| Formula | Space group | System | Theory | Remark | Result | lab value |
|---|---|---|---|---|---|---|
| CdI2-type hafnium(IV) selenide | - | temperature: 300 | HSE06+D3 | - | κL along c at 300 K (HSE06, phonon BTE) 3.20 W/(m·K) | - |
| Rb2LaCl5 | Pnma | temperature: 300 | Boltzmann equation in PBEsol | - | average lattice thermal conductivity at 300 K from the Boltzmann transport equation (PBEsol) 0.467 W/(m·K); PBEsol Boltzmann-transport lattice thermal conductivity κl along the lowest-κ direction at 300 K 0.40 W/(m·K); max/min anisotropy ratio of κ_lat at 300 K from Boltzmann transport calculations using the PBEsol functional 1.49; average phonon linewidth-to-frequency ratio at 300 K from the Boltzmann transport equation with PBEsol 7.61 %; fraction of lattice thermal conductivity due to wave-like tunneling at 300 K from the Boltzmann transport equation with PBEsol 39.37 % | - |
| Cs₂CdSnTe₄ | #121 | - | hybrid DFT (HSE06) | - | calculated E_gap 1.70 eV | - |
| Sc₂In₄O₉ | #165 | - | hybrid DFT (HSE06) | - | calculated E_gap 4.06 eV | - |
| silicon dicarbodiimide | #224 | - | hybrid DFT (HSE06) | - | net magnetization 0.00 Bohr magnetons per atom | - |
| Ca3RuO6 | R-3 | - | DFT (r2SCAN) | - | bulk modulus 115 GPa | - |
| Y₅Bi₄Se(310) surface | #87 | - | r²SCAN+rVV10 | - | E_vac − EF 3.57 eV | - |
| Ba₇SrTi₈O₂₄ | #107 | - | r²SCAN with the gap of HSE06, with independent particles | - | k (film, λ = 532 nm) 0.00; real part of the film's complex refractive index at 532 nm 2.30 | - |
| A15 Mo₃Ga(100) surface | - | - | DFT (r2SCAN) | - | E_vac − EF 4.33 eV | - |
| Ca₄As₂S | #122 | - | r²SCAN+rVV10 | - | ρ 3.35 g/cm3; energy relative to competing phases 11 meV atom⁻¹; E_coh 4.27 eV per atom | - |
| Nd₂MgO₄ | #62 | - | DFT (r2SCAN) | - | ρ 6.26 g/cm3; energy relative to competing phases 232 meV atom⁻¹ | - |
| SrDy2O4 | Pnma | - | hybrid DFT (HSE06) | 4f levels left out | calculated E_gap 5.23 eV | - |
| LaPr₃Ga₄O₁₂ | #6 | - | DFT (r2SCAN) | 4f levels left out | calculated E_gap 4.46 eV | - |
| MgZn2Se3 | Imm2 | - | Boltzmann equation in r²SCAN+rVV10 | - | coherence fraction κC/(κP + κC) at 300 K from r2SCAN BTE calculations 0.80 %; ratio of maximum to minimum directional lattice thermal conductivity at 300 K from the Boltzmann transport equation with the r2SCAN functional 1.16; lattice thermal conductivity along the least conductive direction at 300 K (BTE, r2SCAN) 12.81 W/(m·K); r2SCAN Boltzmann-equation mean phonon linewidth relative to frequency at 300 K 0.90 %; orientation-averaged phonon thermal conductivity at 300 K from r²SCAN Boltzmann transport calculations 13.51 W/(m·K) | MgZn2Se3 (alloy, P63mc): thermal conductivity = 2.287 W/(m K) (295 K, photopyroelectric calorimetry) |
| Bi₃AsTe₆ | #160 | - | derived from perturbation theory for the dielectric response (r²SCAN) | - | highest principal index of refraction 5.78; average Born effective charge of Bi 6.00 e | - |
| Pt5Cu2Ge | Pbam | - | DFT (r2SCAN) | - | bulk modulus 224 GPa | - |